DFT results

rhombohedral Sn3Ge4SeTe6 (#160), P_Se center, site fraction 1/4
functional: HSE06
theoretical widest gap near the Fermi level: 0.276 eV
theoretical gap between filled and empty levels: 0.000 eV

orthorhombic Ni2Co2Pt4Mn (#71)
functional: SevenNet-0 (machine-learned potential)
volume: 13.4 Å³ per atom

monoclinic InSeO3F (#11), H_O center (2-fold site), site fraction 1/12
functional: HSE06
lattice constant a: 4.259 Å
lattice constant b: 6.903 Å
lattice constant c: 6.325 Å
mean distance from the doped site to its nearest neighbour: 1.728 Å
change in volume per atom: 2.156 %

orthorhombic Mg3Te2Se (#71)
functional: HSE06
transverse speed of sound in a polycrystal: 2.784 km/s
elastic Debye temperature: 317.5 K

TeSe2 (C2)
functional: r2SCAN+D3(BJ)+SOC
volume: 29.1 Å³ per atom

Cs2CuAuBr6 (I4/mmm), (100) surface, 15.1 Å film
functional: PBEsol
surface energy: 0.12 J/m²

rhombohedral Cu6Pt (#166)
functional: r²SCAN
density of states within about 0.4 eV of the Fermi level: 0.294 states/eV per atom

MgCu2SiTe3S (Pc)
functional: r²SCAN
volume: 25.2 Å³ per atom

rhombohedral InZnRhSr (#160), neutral In_Zn center, pure-element reservoirs, 32-atom supercell
functional: SevenNet-l3i5 (machine-learned potential)
formation energy: -0.03 eV

(11-20) rhombohedral Ni2Co4Ir surface (#160), film thickness 6.3 Å
functional: r²SCAN
net magnetic moment: 1.40 μB per atom

(110) tetragonal Zn3CrZr4 surface (#123), film thickness 4.6 Å
functional: LDA
remark: doubtful: it includes the strain energy of another functional's geometry
surface energy: 2.16 J/m²

(10-10) trigonal Pb2Ti6O surface (#164), film thickness 20.6 Å
functional: PBEsol
density of states within about 0.2 eV of the Fermi level: 1.079 states/eV per atom

(101) tetragonal WTa5 surface (#123), film thickness 12.4 Å
functional: r²SCAN
density of states within about 0.2 eV of the Fermi level: 1.044 states/eV per atom

B3 beryllium telluride, S_Te center, x_S = 6.25%
functional: DSH
theoretical widest gap near the Fermi level: 2.901 eV
theoretical gap between filled and empty levels: 2.901 eV
experimental value: undoped BeTe (zinc blende, F-43m): band gap 2.8 eV (300 K, indirect, optical reflection)

monoclinic Sb2SeTe2 (#10), 2D sheet, 3L
functional: HSE12
theoretical smallest direct gap: 0.750 eV
experimental value: bulk Sb2SeTe2 (alloy, R-3m): band gap 0.42 eV (98 K, FTIR)

(11-20) rhombohedral AlCu7 surface (#166), film thickness 6.4 Å
functional: HSE06
work function: 4.25 eV